DFT results

ZnGeN2 (P3m1), (11-20) surface, 9.6 Å film; HSE06; computed minimum vertical band gap: 1.085 eV; vs measured: bulk ZnGeN2 (Pna21): band gap 3.2 eV
rhombohedral BiSbSTe2 (R3m), two-dimensional crystal, 2 layers; PBE+D3(BJ); computed minimum vertical band gap: 0.593 eV
trigonal Cd3S2Se (P3m1); HSE06@PBE; computed minimum vertical band gap: 1.453 eV
trigonal ZnSiN2 (P3m1), (11-20) face, 7.6 Å film; PBEsol+D3(BJ); computed minimum vertical band gap: 1.090 eV
rhombohedral GeBiSbTe4 (R3m), two-dimensional crystal, 1 layer; HSE06; computed minimum vertical band gap: 0.756 eV; vs measured: bulk GeBiSbTe4 (trigonal, R-3m): band gap 0.2 eV
SC16 GaAs, (001) face, 10.6 Å film; PBE; computed minimum vertical band gap: 0.555 eV; vs measured: bulk GaAs (zincblende, F-43m): band gap 1.4 eV
monoclinic NbTaO5 (Cm), (010) face, 5.8 Å film; PBE; computed minimum vertical band gap: 2.532 eV
monoclinic ordered W0.4Mo0.6S0.6Se1.4 (Cm), two-dimensional crystal, 1 layer; r2SCANh; computed minimum vertical band gap: 2.105 eV
orthorhombic GeSe, two-dimensional crystal, 2 layers; rev-vdW-DF2; computed minimum vertical band gap: 0.988 eV; vs measured: GeSe (Pnma): smallest direct gap 1.52 eV (nanostructure, 4 layers, diffuse reflectance)
tetragonal AgSrSeF (P4/nmm), (100) face, 6.3 Å film; HSE06@PBE; computed minimum vertical band gap: 1.435 eV
monoclinic ordered Mg0.8Zn0.2O (C2/m), (100) face, 17.2 Å film; WC; computed minimum vertical band gap: 0.315 eV
HfO2 (Pca21); LDA; computed minimum vertical band gap: 4.302 eV; vs measured: HfO2 (phase not stated): smallest direct gap 5.9 eV
ScInO3 (R-3), (0001) surface, 18.9 Å film; HSE06; computed minimum vertical band gap: 4.713 eV
Cd2ZnTe3 (I-4m2), (100) surface, 4.6 Å film; PBE+D3(BJ); computed minimum vertical band gap: 2.226 eV
trigonal ordered ZnS0.75Se0.25 (P3m1), (11-20) face, 7.7 Å film; r2SCAN; computed minimum vertical band gap: 3.059 eV
trigonal SnSSe (P-3m1); PBE0@PBE; computed minimum vertical band gap: 2.526 eV